First-principles data

Compound; Space group; System; Functional; Result; expt.
infinite-layer CaCuO2; -; K_Ca, 1 in 8; DFT-r2SCAN; "cell length a 3.831 Å; c-axis lattice parameter 3.241 Å; average of the 8 shortest interatomic distances from the doping site 2.651 Å; relative change in mean atomic volume 1.597 %"; -
titanium monofluoride; R-3m; isolated sheet, 1 layer; PBEsol+DMFT; computed band-gap energy 0.00 eV; -
CsKMgPb; P21/m; Rb_Cs, 25% Rb; DFT-HSE06; "computed largest E_g near the Fermi energy 0.243 eV; computed energy of the lowest unoccupied state relative to the highest occupied state 0.243 eV"; -
SrTa2O6; Pnma; Ba substituting for Sr, 1 in 4; evGW0@r2SCAN; "computed largest E_g near the Fermi energy 4.942 eV; computed energy of the lowest unoccupied state relative to the highest occupied state 4.942 eV"; undoped SrTa2O6 (Pnma): band gap = 4.4 eV (powder, diffuse-reflection absorption spectroscopy)